[PET-OMat-S+D3(BJ) (machine-learned potential)] tetraindium tritelluride [Pnnm], (100) in-plane biaxial strain of -1.5%: volume = 30.9 Å³ per atom [observed: unstrained In4Te3 (Pnnm): volume = 31.62 Å³/atom (diffraction)]
[rVV10] C36H30Te6 [P-1] (remark: without LO-TO splitting): top optical phonon = 3120 cm⁻¹
[GGA-PBEsol] calcium metal [I4/mmm]: elastic constant C44 = 15.72 GPa
[LC-ωPBE] Li3Y3Pd2PtSi3 [Cm], ordered variant in Imm2: calculated band gap = 4.75 eV
[HSE] Na4Y2ScInS8 [C2/m], +1% biaxial strain in the (100) plane: calculated band gap = 2.19 eV
[r²SCAN] YCdAsO [P4/nmm]: elastic Debye temperature = 281.1 K
[M05-2X] ordered GaP0.6As0.4 [C2], shear strain of +1.12% between the [010] and [001] directions: calculated smallest direct gap = 4.526 eV [observed: GaP0.6As0.4 (alloy, F-43m): smallest direct gap = 2.16 eV (polycrystal, 1e+17 carriers per cm³, 300 K, electroreflectance)]
[BEEF-vdW] In2CN2O2 [P63/mmc]: energy of formation = -0.68 eV per atom